Calculated properties

## Ti3S3Se2Te (R3, no. 146), pressure: 1 GPa
rVV10 results
remark: without LO-TO splitting
highest optical phonon frequency at Γ: 343 cm^-1

## SrHSBr (P63mc, no. 186)
r2SCAN results
remark: without LO-TO splitting
highest optical phonon frequency at Γ: 2712 cm^-1

## CO (Pnma, no. 62)
PBEsol+D3(BJ) results
remark: doubtful: it relaxed to a cell whose proportions differ from the given one's by over 8%; without LO-TO splitting
highest optical phonon frequency at Γ: 2187 cm^-1
experiment: CO (P213): highest zone-centre phonon = 2139 cm⁻¹ (Raman scattering)

## Cd2Mg2SSe3 (Amm2)
PBEsol results
remark: without LO-TO splitting
highest optical phonon frequency at Γ: 316 cm^-1